Task: estimate the GGA-PBEsol result for 2H-Si0.5Ge0.5.
Answer: cell volume per atom 21.5 Å^3/atom

Task: estimate the rigid-ion Morse (force field) result for alpha-quartz GeO2 (space group P3221).
Answer: cell volume per atom 16.6 Å^3/atom
In the lab, it shows a volume of 13.53 Å³/atom (diffraction).

Task: estimate the SevenNet-l3i5+D3(BJ) (machine-learned potential) result for paraelectric SbSI (space group Pnma) (+1.2% uniaxial strain along [010]).
Answer: cell volume per atom 29.0 Å^3/atom
Measurements on unstrained SbSI (Pnma) find a volume of 29.73 Å³/atom (diffraction).

Q: What does SevenNet-l3i5 (machine-learned potential) give for spinel Sc2MnSe4 (-3% strain applied along the [001] axis)?
A: The cell volume per atom is 24.6 Å^3/atom.

Task: estimate the GGA-PBE result for ordered GaP0.5As0.5 (space group P3m1).
Answer: cell volume per atom 22.6 Å^3/atom

Task: estimate the GGA-PBEsol result for FeBiI (space group Pmn2_1).
Answer: cell volume per atom 23.7 Å^3/atom

Task: estimate the DFT-LDA result for PtPdSi2 (space group Pmn21) (-0.8% biaxial strain in the (001) plane).
Answer: cell volume per atom 14.4 Å^3/atom

Task: estimate the GGA-PBEsol result for ZnSbBiO (space group P4/nmm) (at 3 GPa).
Answer: cell volume per atom 19.1 Å^3/atom

Task: estimate the GGA-PBEsol result for Co4HfZrSi4 (space group C2/m) (-2.4% isotropic strain within the (001) plane).
Answer: cell volume per atom 12.8 Å^3/atom

Task: estimate the revPBE result for tetragonal TiH2 (+0.5% isotropic strain within the (110) plane).
Answer: cell volume per atom 7.3 Å^3/atom
When unstrained TiH2 (I4/mmm) is measured, the volume is 7.25 Å³/atom (diffraction).

Q: What does MACE-MPA-0+D3(BJ) (machine-learned potential) give for Al2NP (space group P3m1)?
A: The cell volume per atom is 14.8 Å^3/atom.

Task: estimate the rev-vdW-DF2 result for Pt5SSe6Te3 (space group P3m1) (-1% isotropic strain within the (0001) plane).
Answer: cell volume per atom 21.4 Å^3/atom

Task: estimate the PET-OMat-S (machine-learned potential) result for Ga2Al2SnO8 (space group C2/m) (-1% isotropic strain within the (100) plane).
Answer: cell volume per atom 11.5 Å^3/atom

Task: estimate the MACE-MPA-0+D3(BJ) (machine-learned potential) result for W4S7Se (space group Cm).
Answer: cell volume per atom 18.2 Å^3/atom

Q: What does PET-MAD-S 1.6 (machine-learned potential) give for FeNiB2 (space group Pmn21) (+2.4% biaxial strain in the (001) plane)?
A: The cell volume per atom is 8.0 Å^3/atom.

Task: estimate the GGA-PBE result for ZnGeAs2 (space group P-4m2).
Answer: cell volume per atom 23.5 Å^3/atom
Measurements on ZnGeAs2 (I-42d) find a volume of 22.40 Å³/atom (diffraction).